First-principles data

Task: estimate the hybrid DFT (HSE06) result for Be1 Li2 O4 Si1 in I-4.
Answer: theoretical E_gap 8.22 eV

Q: What does DFT (r2SCAN) give for Be4 Mo1 Ti1 in P-3m1?
A: The cell volume per atom is 10.7 Å³ per atom.

Q: What does DFT (r2SCAN) give for Ga9 Lu3 Pd2 in Immm?
A: The mass density is 9.34 g/cm3, the energy above the lowest-energy combination of other phases is -2 meV atom⁻¹, the cohesive energy (E_coh) is 3.98 eV per atom and the Fermi-level density of states is 0.16 per eV per atom.

Q: What does DFT (r2SCAN) give for Al1 Hf1 Li1 Pt1 in F-43m?
A: The theoretical E_gap is 1.53 eV.

Q: What does DFT (r2SCAN) give for O2 Pr1 Rb1 in Cmcm?
A: The cell volume per atom is 20.1 Å³ per atom.

Task: estimate the r²SCAN+rVV10 result for I6 Y1 Zr1 in P-1.
Answer: magnetization M 0.00 Bohr magnetons per atom

Task: estimate the DFT (r2SCAN) result for Eu1 Ir2 in P6_3/mmc.
Answer: magnetization M 2.17 Bohr magnetons per atom

Q: What does DFT (r2SCAN) give for Cr1 Ge1 Li1 O4 in Imma (element: Li)?
A: The average lithium binding energy Eb is 4.86 eV per atom, the average potential vs. Li metal for complete Li removal is 4.86 V, the relative volume increase over the lattice with all lithium extracted is 3.7 %, the energy above competing phases after complete Li removal is 241 meV atom⁻¹ and the voltage averaged over the extraction of all lithium is 4.86 V.

Task: estimate the r²SCAN fit to orders, mean field result for K3Cr2AgAs4 in C2/m (transition: Néel).
Answer: Néel temperature in the mean-field approximation from a fit to the energies of magnetic configurations 809 K

Task: estimate the DFT (LDA) result for UMo4Ir15 in R-3m (compare: mixture).
Answer: LDA equilibrium volume 14.36 Å³ per atom and E_f (LDA) -0.365 eV per atom

Task: estimate the DFT (r2SCAN) result for Co3 H1 Zn1 in Pm-3m.
Answer: cell volume per atom 9.4 Å³ per atom

Task: estimate the DFT-PBE result for As1 U1 in P6_3/mmc.
Answer: cell volume per atom 25.1 Å³ per atom
In experiments on As1 U1 (Fm-3m), the volume is 23.96 Å³/atom (diffraction).

Q: What does r²SCAN+U give for GdFeO3-type BiNiO3?
A: The ΔEf is -1.16 eV per atom.

Task: estimate the r²SCAN+U result for Cr4 Ge2 O9 in C2.
Answer: mass density 5.11 g/cm3 and energy above the lowest-energy combination of other phases 264 meV atom⁻¹

Task: estimate the DFT (r2SCAN) result for B1 F4 K1 in P4/n.
Answer: cell volume per atom 13.0 Å³ per atom
In experiments on B1 F4 K1 (Pnma), the volume is 13.97 Å³/atom (diffraction).

Task: estimate the DFT (r2SCAN) result for Ba7Sb2 in P4/mmm (no spin).
Answer: ΔEf -0.70 eV per atom